Computed values

crystal  space group  system  method  remark  volume [Å³ per atom]  expt.
barium magnesium telluride BaMgTe₂  Cmcm  -  SevenNet-l3i5 (machine-learned potential)  -  37.9  -
Ca2Sb2O7  C2/m  -  Hartree-Fock  -  16.3  Ca2Sb2O7 (Fd-3m): volume = 12.27 Å³/atom (diffraction)
CdZn₃S₃Se  Pmm2  -  DFT (r2SCAN)  -  21.7  -
intermetallic WRu₂Ni  P4/mmm  -2% [001] uniaxial strain  MACE-MPA-0 (machine-learned potential)  -  13.5  -
sodium silver gallium sulfide NaAgGa₂S₄  I4̄  -  DFT-LDA  -  21.1  -
intermetallic CoNi₂Mn  R3̄m  -  PET-OMat-S (machine-learned potential)  -  10.8  -
magnesium manganese mercury telluride MgMn₂Hg₂Te₅  Imm2  -  hybrid DFT (HSE06)  not the ground state  34.0  -
thallium fluoride TlF  P4/nmm  pressure: 2 GPa  rVV10  -  20.1  TlF (P4/nmm) at ambient pressure: volume = 21.91 Å³/atom (diffraction)
cesium tin mercury chloride Cs₂SnHgCl₆  R3̄  -  DFT (r2SCAN)  -  32.1  -
intermetallic ScPtNiZn  F222  -  hybrid DFT (HSE06)  -  14.7  -
intermetallic Lu₂PdAg  P4/mmm  -  rVV10  -  21.8  -
Sc₄AsSbPBi  P2/m  -  DFT (PBEsol)  -  22.2  -
rubidium silver gallium fluoride RbAgGaF₆  C2  -  PET-MAD-S 1.6 (machine-learned potential)  -  17.9  -
Co₄AlInGaGe  Pmm2  -  DFT (r2SCAN)  -  12.5  -
magnesium zinc phosphide MgZn₂P₂  P3̄m1  -  DFT (PBEsol)  -  17.0  -
calcium lead tin telluride CaPb₂SnTe₄  P2/m  -1.2% [001] uniaxial strain  DFT (PBEsol)  -  32.3  -
Na₃AgCl₃Br  Pm3̄m  -  SevenNet-0 (machine-learned potential)  -  23.6  -
BaAl₂Si₂O₈  P3̄  -  hybrid DFT (HSE06)  -  14.7  BaAl2Si2O8 (P21/c): volume = 14.35 Å³/atom (diffraction)
TaNb2W2Mo  Amm2  -  r2SCAN+SOC  -  16.8  -
Cu2Ni2AsP  P4mm  -  DFT (r2SCAN)  -  12.7  -
intermetallic VIr₅  Cmmm  -  hybrid DFT (HSE06)  -  13.7  -
intermetallic Zr₄CdGa  I422  +1% [110] uniaxial strain  DFT (r2SCAN)  -  21.5  -
barium gallium aluminum silicide Ba₂Ga₂AlSi  P4̄m2  -  hybrid DFT (HSE06)  -  28.0  -
cadmium indium telluride CdIn₂Te₄  I4/m  -  DFT (r2SCAN)  -  36.5  CdIn2Te4 (I-4): volume = 34.10 Å³/atom (diffraction)